Cs4GaB3Se12 (P1, #1) was studied in GGA-PBE, where its ρ equals 4.111 g/cm^3, its average nearest-neighbor distance equals 2.454 angstrom, its unit cell dimension a equals 6.442 angstrom, its b equals 7.809 angstrom, its unit-cell parameter c equals 13.17 angstrom and its average nearest-neighbor distance around B (CN = 4) equals 2.079 angstrom.
SnSiO4 (I41/amd) was studied in GGA-PBEsol, where its ρ equals 5.451 g/cm^3, its average nearest-neighbor distance equals 1.713 angstrom, its unit cell dimension a equals 6.495 angstrom, its unit-cell parameter c equals 6.088 angstrom and its average nearest-neighbor distance around Sn (CN = 8) equals 2.181 angstrom.
Within GGA-PBEsol, Al4As3P (P-43m, #215) is found to have a ρ of 3.398 g/cm^3, an average nearest-neighbor distance of 2.414 angstrom, a unit cell dimension a of 5.622 angstrom, an average nearest-neighbor distance around P (CN = 4) of 2.392 angstrom and an average nearest-neighbor distance around As (CN = 4) of 2.449 angstrom.
Within GGA-PBEsol, Ca3AsPO8 (R3m, #160) is found to have a ρ of 3.778 g/cm^3, an average nearest-neighbor distance of 1.776 angstrom, a unit cell dimension a of 5.370 angstrom, a unit-cell parameter c of 18.70 angstrom, an average nearest-neighbor distance around P (CN = 4) of 1.557 angstrom and an average nearest-neighbor distance around As (CN = 4) of 1.696 angstrom.
Cd3HgS4 (Pm, #6) was studied in GGA-PBE, where its ρ equals 5.280 g/cm^3, its average nearest-neighbor distance equals 2.565 angstrom, its unit cell dimension a equals 6.846 angstrom, its b equals 4.205 angstrom, its unit-cell parameter c equals 7.276 angstrom and its lattice parameter β (conventional cell) equals 90.01 deg.
FeNi3 (Fm-3m) was studied in GGA-PBEsol, where its ρ equals 9.016 g/cm^3, its average nearest-neighbor distance equals 2.403 angstrom, its unit cell dimension a equals 5.549 angstrom, its average nearest-neighbor distance around Fe (CN = 8) equals 2.403 angstrom and its average nearest-neighbor distance around Ni (CN = 8) equals 2.403 angstrom.
Zn4SeO3 (P-43m) was studied in GGA-PBEsol, where its ρ equals 5.748 g/cm^3, its average nearest-neighbor distance equals 2.060 angstrom, its unit cell dimension a equals 4.823 angstrom, its average nearest-neighbor distance around Se (CN = 4) equals 2.323 angstrom and its average nearest-neighbor distance around O (CN = 4) equals 2.023 angstrom.
In2AlGaSn8P4 (P-6m2) was studied in GGA-PBEsol, where its ρ equals 6.211 g/cm^3, its average nearest-neighbor distance equals 2.803 angstrom, its unit cell dimension a equals 3.810 angstrom, its unit-cell parameter c equals 29.78 angstrom, its average nearest-neighbor distance around Al (CN = 6) equals 2.901 angstrom and its average nearest-neighbor distance around Ga (CN = 6) equals 2.883 angstrom.
Ta2NbV3N6 (P-6, #174) was studied in GGA-PBEsol, where its ρ equals 9.279 g/cm^3, its average nearest-neighbor distance equals 1.972 angstrom, its unit cell dimension a equals 5.039 angstrom, its unit-cell parameter c equals 5.630 angstrom, its average nearest-neighbor distance around Ta (CN = 6) equals 2.117 angstrom and its average nearest-neighbor distance around Nb (CN = 6) equals 2.156 angstrom.
Within GGA-PBEsol, Cd3F2Cl4 (I4/mmm, #139) is found to have a ρ of 3.557 g/cm^3, an average nearest-neighbor distance of 2.330 angstrom, a unit cell dimension a of 7.557 angstrom, a unit-cell parameter c of 8.453 angstrom and an average nearest-neighbor distance around Cl (CN = 3) of 2.619 angstrom.
Ga5AlP6 (Cm, #8) was studied in GGA-PBEsol, where its ρ equals 3.854 g/cm^3, its average nearest-neighbor distance equals 2.353 angstrom, its unit cell dimension a equals 14.29 angstrom, its b equals 3.837 angstrom, its unit-cell parameter c equals 9.173 angstrom and its lattice parameter β (conventional cell) equals 105.9 deg.
BiSb3S2Te4 (Cm) was studied in PBE+D3(BJ), where its ρ equals 6.550 g/cm^3, its average nearest-neighbor distance equals 2.934 angstrom, its unit cell dimension a equals 19.50 angstrom, its b equals 4.165 angstrom, its unit-cell parameter c equals 7.224 angstrom and its lattice parameter β (conventional cell) equals 97.03 deg.
Within GGA-PBE, Al5GaN6 (P31m, #157) is found to have a ρ of 3.693 g/cm^3, an average nearest-neighbor distance of 1.907 angstrom, a unit cell dimension a of 5.442 angstrom, a unit-cell parameter c of 5.062 angstrom, an average nearest-neighbor distance around Ga (CN = 4) of 1.970 angstrom and an average nearest-neighbor distance around Al (CN = 4) of 1.905 angstrom.
Within GGA-PBEsol, HfSn2N4 (P21/m) is found to have a ρ of 6.824 g/cm^3, an average nearest-neighbor distance of 2.041 angstrom, a unit cell dimension a of 8.358 angstrom, a b of 3.462 angstrom, a unit-cell parameter c of 8.807 angstrom and a lattice parameter β (conventional cell) of 115.7 deg.
Within GGA-PBE, Sr4H4Br3Cl (I4mm, #107) is found to have a ρ of 4.002 g/cm^3, an average nearest-neighbor distance of 2.736 angstrom, a unit cell dimension a of 5.948 angstrom, a unit-cell parameter c of 14.77 angstrom, an average nearest-neighbor distance around Br (CN = 9) of 3.287 angstrom and an average nearest-neighbor distance around Cl (CN = 9) of 3.226 angstrom.
PbGe3STe2Se (Pm, #6) was studied in rev-vdW-DF2, where its ρ equals 6.195 g/cm^3, its average nearest-neighbor distance equals 2.619 angstrom, its unit cell dimension a equals 4.396 angstrom, its b equals 4.131 angstrom, its unit-cell parameter c equals 11.68 angstrom and its mean nearest-neighbor distance dNN(Se) equals 2.537 angstrom.
Within GGA-PBEsol, LaZn3Pt2 (P6/mmm, #191) is found to have a ρ of 11.34 g/cm^3, an average nearest-neighbor distance of 2.705 angstrom, a unit cell dimension a of 5.388 angstrom, a unit-cell parameter c of 4.225 angstrom, an average nearest-neighbor distance around Zn (CN = 6) of 2.647 angstrom and an average nearest-neighbor distance around Pt (CN = 6) of 2.623 angstrom.
Within GGA-PBEsol, Ta2NbVO10 (Pm, #6) is found to have a ρ of 4.781 g/cm^3, an average nearest-neighbor distance of 1.817 angstrom, a unit cell dimension a of 5.576 angstrom, a b of 3.498 angstrom, a unit-cell parameter c of 11.86 angstrom and a lattice parameter β (conventional cell) of 91.26 deg.
Within GGA-PBE, InGa3SbAs3 (Amm2, #38) is found to have a ρ of 5.174 g/cm^3, an average nearest-neighbor distance of 2.567 angstrom, a unit cell dimension a of 4.226 angstrom, a b of 8.489 angstrom, a unit-cell parameter c of 12.00 angstrom and an average nearest-neighbor distance around Sb (CN = 4) of 2.680 angstrom.
La4Hf2ZrO12 (R-3) was studied in GGA-PBEsol, where its ρ equals 7.765 g/cm^3, its average nearest-neighbor distance equals 2.136 angstrom, its unit cell dimension a equals 5.786 angstrom, its unit-cell parameter c equals 26.46 angstrom, its average nearest-neighbor distance around Zr (CN = 6) equals 2.088 angstrom and its average nearest-neighbor distance around Hf (CN = 6) equals 2.088 angstrom.
Within GGA-PBEsol, TaTe4 (P4/mcc) is found to have a ρ of 8.053 g/cm^3, an average nearest-neighbor distance of 2.861 angstrom, a unit cell dimension a of 6.488 angstrom, a unit-cell parameter c of 6.773 angstrom and an average nearest-neighbor distance around Ta (CN = 8) of 2.861 angstrom. When TaTe4 (P4/mcc) is measured, a = 6.515, c = 6.811 Å (X-ray diffraction).
SnGeBi3SbTe8 (Cm, #8) was studied in PBE+D3(BJ), where its ρ equals 7.247 g/cm^3, its average nearest-neighbor distance equals 3.012 angstrom, its unit cell dimension a equals 27.58 angstrom, its b equals 4.343 angstrom, its unit-cell parameter c equals 7.534 angstrom and its lattice parameter β (conventional cell) equals 95.33 deg.
FePd2Pt (Fmmm) was studied in GGA-PBE, where its ρ equals 13.09 g/cm^3, its average nearest-neighbor distance equals 2.714 angstrom, its unit cell dimension a equals 5.515 angstrom, its b equals 7.630 angstrom, its unit-cell parameter c equals 11.19 angstrom and its average nearest-neighbor distance around Pd (CN = 12) equals 2.761 angstrom.
TiMo3CN3 (P3m1, #156) was studied in GGA-PBEsol, where its ρ equals 8.186 g/cm^3, its average nearest-neighbor distance equals 2.132 angstrom, its unit cell dimension a equals 2.851 angstrom, its unit-cell parameter c equals 11.23 angstrom, its average nearest-neighbor distance around N (CN = 6) equals 2.167 angstrom and its average nearest-neighbor distance around C (CN = 6) equals 2.156 angstrom.